Mo4CoPtNi2 in P4/mmm
functional: DFT-PBEsol
net spin moment: 0.14 μ_B/atom

trigonal Ni$_2$Co$_3$Ir in P$\bar{3}$m1
functional: vdW-DF-C09
net spin moment: 1.04 μ_B/atom

tetragonal Ni$_{10}$Pd$_2$CoFeMn$_2$ in I4/mmm
functional: DFT-PBE
net spin moment: 1.16 μ_B/atom

tetragonal FeRuV$_2$(110) slab in P4/mmm, 8.3 Å thick film
functional: DFT-PBE
net spin moment: 0.12 μ_B/atom

CuAl2-type CrSb2 in I4/mcm
functional: DFT (LDA)
net spin moment: 0.64 μ_B/atom
experiment: saturation moment per atom 0.4 μB (saturation moment)

hcp Ni(0001) slab in P6$_3$/mmc, 6.1 Å thick film
functional: DFT-PBE
remark: doubtful
net spin moment: 0.63 μ_B/atom

LiCoF4 in P21/c, (010) surface, 9.6 Å film
functional: DFT-PBE
remark: not the ground state
net spin moment: 0.67 μ_B/atom

NiCu, (11-20) film, about 7 Å thick ({110} on the underlying cubic axes), with Ru for the outermost Cu
functional: DFT-r2SCAN
net spin moment: 0.73 μ_B/atom

AlMnGe, (100) film, ~8 Å thick, outermost Mn replaced by Hf
functional: optB86b-vdW
net spin moment: 0.37 μ_B/atom

tetragonal VTiO$_4$(100) slab in P$\bar{4}$2$_1$m, 9.1 Å thick film
functional: WC
net spin moment: 0.17 μ_B/atom

trigonal NiPdCo(11$\bar{2}$0) slab in P3m1, 5.2 Å thick film
functional: revPBE
net spin moment: 0.98 μ_B/atom

orthorhombic CoIrRu in Imm2
functional: DFT-PBE
net spin moment: 0.27 μ_B/atom

VCoCu in I4mm, (100) surface, 4.5 Å film
functional: DFT (LDA)
net spin moment: 0.22 μ_B/atom

Co, (111) film, ~14 Å thick, outermost Co replaced by Ni
functional: DFT-PBE
net spin moment: 1.37 μ_B/atom

trigonal CoMnS$_2$ in P$\bar{3}$m1
functional: DFT-PBEsol
net spin moment: 0.55 μ_B/atom

O3-type CrNaS$_2$(11$\bar{2}$0) slab, 5.3 Å thick film
functional: HSEsol
net spin moment: 0.58 μ_B/atom